First-principles data

Na$_6$SbBi [P-6m2]; PBE+D3(BJ); lowest optical phonon at the zone centre (negative if imaginary): 44.05 cm⁻¹
face-centered cubic platinum; DFT (PBE); elastic constant C44: 63.42 GPa [expt.: C44 = 76.5 GPa (fcc)]
Al$_2$YLaO$_6$ [I-42m], (001) in-plane biaxial strain of +3%; DFT (PBE); energy relative to the unstrained cell: 16.57 meV/atom; mean in-plane stress, positive in tension: 7.994 GPa
8H-zinc sulphide, (0001) in-plane biaxial strain of +0.8%; Stillinger-Weber (force field); energy relative to the unstrained cell: 0.752 meV/atom; mean in-plane stress, positive in tension: 0.745 GPa
β-TaNO [P21/c], -3.6% uniaxial strain along [001], other dimensions held; DFT (PBE); hole mass (harmonic mean over directions): 1.252 m_e; energy relative to the unstrained cell: 22.02 meV/atom; uniaxial stress, positive in tension: -17.62 GPa
W$_7$VN$_8$ [P3m1], uniaxially strained by +1.5% along [0001]; DFT (PBEsol); lattice constant a: 5.626 Å; lattice constant c: 5.768 Å; density: 15.23 g/cm³; mean distance to the nearest neighbour: 2.140 Å; shortest distance from W to its first shell of neighbours: 2.141 Å; longest distance from W to its first shell of neighbours: 2.214 Å
NaTl-type ZnLi; r2SCAN meta-GGA (remark: without LO-TO splitting); top optical phonon: 406 cm⁻¹
HfZrN2 [P3m1]; r2SCAN meta-GGA (remark: doubtful: it includes the strain energy of another functional's geometry); energy relative to the P-6m2 order with 25% unlike pairs: -0.099 meV/atom
CsKMgSe2 [P-4m2]; PET-OMat-S+D3(BJ) (machine-learned potential); volume: 33 Å³ per atom
Li$_2$CaSiO$_4$ (lithium calcium silicate) [I-42m]; DFT (PBEsol); volume: 10 Å³ per atom [expt.: volume = 10.33 Å³/atom (diffraction)]
AlTi$_6$SiC$_4$ [P-6m2], uniaxially strained by -1% along [1-100]; PET-OMat-S (machine-learned potential); energy relative to the unstrained cell: 1.188 meV/atom; uniaxial stress, positive in tension: -3.021 GPa
ordered Ga$_{0.75}$Al$_{0.25}$N [P3m1], (0001) in-plane biaxial strain of +2%; r2SCAN meta-GGA; volume: 11 Å³ per atom
Pd4GeSi [P-6m2]; DFT-LDA (remark: doubtful: it includes the strain energy of another functional's geometry); energy of formation: -0.5 eV per atom
α-LiFeO2-type lithium indium oxide, (001) in-plane biaxial strain of +2.4%; AM05; volume: 11 Å³ per atom
ordered In$_{0.5}$Ga$_{0.5}$P$_{0.75}$As$_{0.25}$ [Pmm2], uniaxially strained by +2% along [100]; PET-OMAD-S (machine-learned potential); energy relative to the unstrained cell: 2.604 meV/atom; uniaxial stress, positive in tension: 1.780 GPa
BiInSb2Te6 [R3m], at 0.5 GPa; PBE+D3(BJ); lattice constant a: 4.290 Å; lattice constant c: 58.88 Å; density: 7.076 g/cm³; mean distance to the nearest neighbour: 3.016 Å; shortest distance from Bi to its first shell of neighbours: 3.048 Å; longest distance from Bi to its first shell of neighbours: 3.240 Å
ordered Ta$_{0.375}$Nb$_{0.625}$N [Imm2], uniaxially strained by -2.4% along [001]; DFT (PBE); density of states within about 0.4 eV of the Fermi level: 0.183 states/eV per atom; energy relative to the unstrained cell: 10.40 meV/atom; uniaxial stress, positive in tension: -12.80 GPa
ordered Mo$_{0.5}$W$_{0.5}$Te$_2$ [P-3m1]; rev-vdW-DF2; energy of formation: -0.2 eV per atom
ZrRbCsCl$_6$ [F-43m]; r2SCAN meta-GGA (remark: doubtful); hole mass (harmonic mean over directions): 2.167 m_e
Pb5STe4 [I4/mmm]; AM05; mean electron mass: 0.18 electron masses
cubic STO [Pm-3m], under 2 GPa; GW (G0W0@PBE); calculated band gap: 3.3 eV [expt.: SrTiO3 (Pm-3m) at ambient pressure: band gap = 3.2 eV (powder, photoelectrochemical photocurrent spectrum)]
B27 iron monoboride, treated as non-magnetic; DFT-LDA; volume: 7 Å³ per atom [expt.: FeB (Pnma): volume = 8.23 Å³/atom (300 K, diffraction)]
Zn$_2$MgSe$_3$ [P3m1]; DFT (PBEsol); lowest optical phonon at the zone centre (negative if imaginary): 45.96 cm⁻¹; mean electronic relative permittivity: 6.456; long-wavelength refractive index (mean over directions): 2.541
SiO2 [C2], +1% biaxial strain in the (001) plane; PET-OMAD-S (machine-learned potential); energy relative to the unstrained cell: 1.169 meV/atom; mean in-plane stress, positive in tension: 1.106 GPa